First-principles data

We ran r²SCAN+D4 on Al1 B2 P3 (P-6m2, #187) and found that its mean density of states in a window of roughly ±0.4 eV centred on EF is 0.236 states/eV per atom.
When Mo1 Si6 V1 Zr1 (P2, #3) is calculated with DFT-PBE, the atomic volume is 14.3 A^3/atom.
We ran DFT-PBEsol on Cd2 Mg1 O6 Zn3 (Cm, #8) and found that its mh* (harmonic average over directions) is 0.346 m₀.
We ran DFT-PBE on cubic Rb2KCrF6 and found that its maximum local spin moment is 2.536 μ_B.
When ordered AlAs0.5Sb0.5 (R3m, #160) is calculated with PET-OMAD-S (machine-learned potential) (remark: without LO-TO splitting), the highest Γ-point phonon frequency is 350 cm^-1.
We ran MACE-MPA-0 (machine-learned potential) on Bi3 Li2 Na1 S6 (C2/m, #12) (biaxially strained by +1.5% in the (010) plane) and found that its energy relative to the unstrained structure is 2.472 meV atom⁻¹ and its ⟨σ∥⟩ (tension positive) is 1.135 GPa.
We ran PBE+U on SrMnC2O6 (R-3m) and found that its maximum local spin moment is 4.630 μ_B.
When γ-Fe is calculated with BLYP (remark: not the ground state; doubtful: the cell isn't fully relaxed), the calculated E_gap is 0.00 eV. Experiment gives it a band gap of 0 eV (gamma, metallic, no gap).
We ran DFT-PBEsol on BaMgBiCl (P4/nmm) (at 0.5 GPa) and found that its atomic volume is 34.7 A^3/atom.
When Ge1 Sb4 Si2 (P21/m, #11) is calculated with PET-MAD-S 1.6 (machine-learned potential) (remark: without LO-TO splitting), the highest Γ-point phonon frequency is 345 cm^-1.
When RbCoF3 (Pm-3m) is calculated with DFT-PBEsol, the atomic volume is 13.6 A^3/atom.
When Ba1 Hf3 O9 Sr2 (P4/mmm, #123) is calculated with optB88-vdW, the conduction-band effective mass is 0.46 m₀.
When B1 Sb1 (F-43m, #216) is calculated with DFT-r2SCAN, the mh* (harmonic average over directions) is 0.192 m₀.
We ran DFT-PBEsol on Fe3Co2Pd7 (P-4m2) and found that its crystal density is 10.74 g/cm^3, its mean nearest-neighbour distance is 2.627 Å, its lattice parameter a is 3.764 Å, its unit cell dimension c is 11.25 Å and its ⟨dNN⟩ (Pd site, 12-fold coordination) is 2.664 Å.
We ran HSEsol on MnCr2O4 (I41md) (+3% biaxial strain in the (100) plane) and found that its calculated Eg^dir is 3.738 eV and its maximum local spin moment is 4.477 μ_B. As measured, unstrained MnCr2O4 (Fd-3m) has a band gap of 2.5 eV (single crystal, 10 K, optical conductivity onset from reflectivity).
We ran DFT-PBE on Ca1 Li2 O4 Si1 (I-42m, #121) (at 10 GPa) and found that its conduction-band effective mass is 0.52 m₀.
We ran PBE+D4 on NaLi2H3 (P-3m1) (-2% uniaxial strain along [11-20]) and found that its calculated E_gap is 3.70 eV.
We ran DFT-PBE on ordered Hf0.5Zr0.5O2 (Cmmm, #65) (+3% [001] uniaxial strain) and found that its static εr is 40.7. As measured, Hf0.5Zr0.5O2 (alloy, mixed orthorhombic/tetragonal) has a static permittivity of 61 (298 K, 10 nm ALD film, oxygen-deficient (0.1 s ozone dose), 1 kHz, zero bias, small-signal capacitance).
We ran optB88-vdW on N2 O1 Si1 Zr1 (Cc, #9) (remark: doubtful) and found that its mh* (harmonic average over directions) is 1.832 m₀.
We ran DFT-PBE on ordered Mg0.4Hg0.2Zn0.4Te (R3m, #160) (R3m atomic arrangement with 12% mixed pairs) and found that its atomic volume is 33.0 A^3/atom.
We ran DFT-r2SCAN on Cs2 Mn1 Te2 (Ibam, #72) (-4.5% [010] uniaxial strain, lateral dimensions fixed) and found that its magnetic moment per atom is 1.00 Bohr magnetons per atom.
We ran HSE06@PBE on Al1 Nb1 O8 Zr2 (I-4, #82) and found that its calculated Eg^dir is 5.194 eV.
When Al1 O3 Y1 (R-3c, #167) (biaxially strained by +1.5% in the (0001) plane) is calculated with DFT-PBE, the out-of-plane strain normal to (0001) is -0.698 %.
When Ni1 Si1 (Pmmn, #59) is calculated with DFT-PBE, the mean density of states in a window of roughly ±0.2 eV centred on EF is 0.294 states/eV per atom and the average electron speed at the Fermi level is 5.735 10⁵ m/s.
We ran DFT-PBE on ordered In0.5Ga0.5P0.75As0.25 (Cm, #8) and found that its formation enthalpy is -0.31 eV per atom.
When a sheet of GaS is calculated with HSE06+D3(BJ), the CBM depth below vacuum is 3.53 eV.
We ran DFT-PBEsol on SnO2 (P6422) and found that its calculated E_gap is 2.02 eV. When SnO2 (rutile, P42/mnm) is measured, the band gap is 3.5 eV.
We ran PET-MAD-S 1.6 (machine-learned potential) on ordered Ga0.5Al0.5P (R3m, #160) and found that its atomic volume is 20.4 A^3/atom.
We ran DFT-PBEsol on Hf3 Nb1 Si8 (C222, #21) and found that its mean density of states in a window of roughly ±0.4 eV centred on EF is 0.247 states/eV per atom.
When As1 Pd2 (Cmc21, #36) (biaxially strained by -0.75% in the (001) plane) is calculated with DFT-PBE, the atomic volume is 15.8 A^3/atom. In the lab, unstrained As1 Pd2 (Cmc21) shows a volume of 14.98 Å³/atom (diffraction).
We ran HSE06@PBE on KSrCO3F (P-6m2) (+1.5% uniaxial strain along [0001]) and found that its calculated E_gap is 5.94 eV. Measurements on unstrained KSrCO3F (P-6m2) find an optical gap of 6.36 eV (single crystal, UV transmission cut-off wavelength).
When Ni1 Si2 Ta1 (Pmm2, #25) is calculated with PET-OMat-S (machine-learned potential), the formation enthalpy is -0.28 eV per atom.